Computed values

Task: estimate the PBE result for Nb$_3$WO$_8$ (space group Pmmm).
Answer: volume 11.8 Å³ per atom

Task: estimate the PBE+D3(BJ) result for GaS (space group Fm-3m).
Answer: volume 17.6 Å³ per atom
In experiments on GaS (P63/mmc), the volume is 21.57 Å³/atom (diffraction).

Task: estimate the r²SCAN result for PtTiSi$_2$ (space group P4/mmm).
Answer: density of states within about 0.2 eV of the Fermi level 0.560 states/eV per atom and mean Fermi velocity 4.767 10⁵ m/s

Task: estimate the MEAM (force field) result for Co$_2$Fe$_2$Mn (space group Fmmm) (-3% biaxial strain in (001), no Poisson relaxation).
Answer: energy relative to the unstrained cell 30.46 meV/atom and mean in-plane stress, positive in tension -15.21 GPa

Task: estimate the r²SCAN result for Ta$_2$O$_5$ (space group Pbam).
Answer: volume 17.3 Å³ per atom
As measured, Ta2O5 (Pmmm) has a volume of 12.73 Å³/atom (diffraction).

Task: estimate the PBEsol result for Cu$_5$FBr$_4$ (space group I4/mmm) (under 9 GPa).
Answer: density of states within about 0.2 eV of the Fermi level 0.074 states/eV per atom

Task: estimate the PBE result for Sr2TiRuO6 (space group I4/m).
Answer: density of states within about 0.4 eV of the Fermi level 0.286 states/eV per atom and largest spin moment on one atom 1.369 μB

Q: What does PBE give for TiWRuNi (space group P4mm)?
A: The resistivity times mean free path, ρλ (in the basal plane) is 8.631 10⁻¹⁶ Ω m² and the resistivity times mean free path, ρλ (along c) is 12.42 10⁻¹⁶ Ω m².